* orthorhombic Cd$_{2}$SSe (space group Pmn2$_{1}$), (100) slab, 8.3 Å film: HSE06@PBE electron affinity (EA) 3.89 eV
* rhombohedral In$_{2}$NP (space group R3m), (11-20) slab, 5.7 Å film: PBEsol ionization potential (IP) 5.02 eV
* IrPtO4 (space group P-3m1), neutral Pt vacancy, 24-atom cell, from the pure elements: PBE+D3(BJ) E$_{form}$ 3.68 eV
* monoclinic Cs$_{7}$K$_{5}$In$_{2}$As$_{6}$ (space group Pm): PBE electron effective mass m* 0.19 m_e
* In5AlP6 (space group Pm): PW91 calculated widest band gap in the vicinity of the Fermi level 0.710 eV, calculated ε(lowest unoccupied) − ε(highest occupied) 0.710 eV
* TaWSi4 (space group C2/m), (100) surface, 4.0 Å film: PBE (remark: doubtful: it includes the strain energy of another functional's geometry) surface energy γ 2.20 J/m²
* hexagonal GaSe (space group P-6m2), ultrathin sheet, 4 layers: PBE+D3(BJ) ionization potential (IP) 5.19 eV; vs observed: GaSe (P-6m2): ionisation energy = 5.4 eV (ultraviolet photoemission in ultrahigh vacuum)
* zircon-type LuVO$_{4}$ (space group I4$_{1}$/amd), (110) slab, 5.0 Å film: r2SCAN ionization potential (IP) 7.93 eV